- Ge3La5 [P6_3/mcm, hexagonal]: AM05 net magnetization 0.00 μB per atom
- 3R-Cl2Zr [R3m, rhombohedral]: r2SCAN meta-GGA unit-cell edge length a 3.404 angstrom, lattice parameter c 20.192 angstrom [experiment: a = 3.38 Å (3-layer polytype)]
- Ba3Dy2P4S16 [Pbcn]: B3LYP (remark: 4f levels left out) calculated minimum direct band gap 3.87 eV
- Ru2Si2U [I4/mmm, tetragonal]: PBE+D3 unit-cell edge length a 4.109 angstrom, lattice parameter c 9.469 angstrom [experiment: a = 4.124, c = 9.582 Å (diffraction)]
- scheelite-type CaMoO4 [I41/a]: PBE+U formation energy from the elements -2.62 eV per atom [experiment: formation enthalpy = -1546.8 kJ/mol (298 K)]
- zincblende GaN: vdW-DF3-opt2 formation energy from the elements -0.59 eV per atom [experiment: GaN (P63mc): formation enthalpy = -37.7 kcal/mol (N2 equilibrium pressure)]
- Li2Mo2O11Se2 [Pmn2_1, orthorhombic], using the r²SCAN-relaxed structure: mBJ calculated minimum direct band gap 2.97 eV
- FeO4Sb2 [P4_2/mbc, tetragonal]: r2SCAN+U (remark: the highest of several in any direction; with HSE06's ε∞) Γ-point LO phonon wavenumber 713 1/cm
- Bi2Ga4O9 [Pbam, orthorhombic]: DFT (PBE) calculated band gap Eg 2.93 eV [experiment: band gap = 2.75 eV (powder)]
- Ta [Im-3m, cubic]: DFT (PBEsol) longitudinal elastic wave velocity 4.20 km s⁻¹, S-wave velocity VS 2.01 km s⁻¹, ΘD 258 K [experiment: longitudinal speed of sound = 4240 m/s, or 4.24 km/s (293 K), transverse speed of sound = 2036 m/s (293 K), Debye temperature = 230 K (bcc, calorimetric)]
- Ba4Ga4Se12Sn [P-42_1c, tetragonal], based on the r²SCAN-rVV10 crystal structure: B3LYP calculated band gap Eg 2.72 eV [experiment: band gap = 2.16 eV (tetragonal)]
- rocksalt HLi, using the r²SCAN-relaxed structure: G0W0@HSE06 calculated minimum direct band gap 5.57 eV
- K3Mo10O30 [C2/m, monoclinic]: optB86b-vdW unit-cell edge length a 18.299 angstrom, b-axis lattice constant 7.561 angstrom, lattice parameter c 9.920 angstrom, ∠(a, c) 117.90 °
- pyrite-type OsS2 [Pa-3]: MS2 unit-cell edge length a 5.617 angstrom [experiment: a = 5.61 Å (pyrite)]
- B6LaNi12 [Cmc2_1, orthorhombic]: revPBE unit-cell edge length a 9.671 angstrom, b-axis lattice constant 7.461 angstrom, lattice parameter c 11.159 angstrom [experiment: a = 9.598, b = 7.414, c = 11.075 Å (diffraction, on the paper's own axes)]
- CrF2 [P2_1/c, monoclinic]: PBE0 calculated minimum direct band gap 4.79 eV